Simulation summary

monoclinic La$_3$NPBi (P2$_1$/m, No. 11) by PBEsol -> volume 29.8 Å³ per atom
triclinic Cd$_2$SiGeP$_2$As$_2$ (P1, No. 1) by SevenNet-l3i5 (machine-learned potential) -> volume 24.0 Å³ per atom
monoclinic GeSSe (P2$_1$/c, No. 14) by PET-MAD-S 1.6+D3(BJ) (machine-learned potential) -> volume 25.8 Å³ per atom
tetragonal Ti$_2$CoZn (P4/mmm, No. 123) by r2SCAN -> volume 14.0 Å³ per atom
LiYF4 (I41/a) by r2SCAN -> volume 11.9 Å³ per atom [observed: volume 11.93 Å³/atom (diffraction)]
HgPbSSe (P2/m) by MACE-MPA-0 (machine-learned potential) -> volume 36.0 Å³ per atom
Pt12CoNi2 (I4/m) by EAM (force field) -> volume 14.1 Å³ per atom
orthorhombic HfMoN$_2$ (Pnma, No. 62) by PET-OMAD-S (machine-learned potential) -> volume 10.6 Å³ per atom
GdPtSi (I41md) by SevenNet-l3i5 (machine-learned potential) -> volume 20.7 Å³ per atom
tetragonal CdZnS$_2$ (P-4m2, No. 115) by PBEsol -> volume 21.8 Å³ per atom
IrNi (I41/amd) by r2SCAN -> volume 12.4 Å³ per atom
tetragonal BaPt$_2$Zn$_4$ (P4$_2$/mnm, No. 136) by r²SCAN+D3(BJ) -> volume 18.1 Å³ per atom
rhombohedral Rh$_2$AgSn$_4$ (R-3m, No. 166) by PET-MAD-S 1.6 (machine-learned potential) -> volume 21.2 Å³ per atom
orthorhombic Mo$_2$STe$_3$ (Pmn2$_1$, No. 31) by SCAN+rVV10 -> volume 23.6 Å³ per atom
orthorhombic Ba$_6$HfZr$_3$O$_{14}$ (Amm2, No. 38) by PBEsol -> volume 15.7 Å³ per atom
Ti3AlC (Pm-3m) by LDA -> volume 13.9 Å³ per atom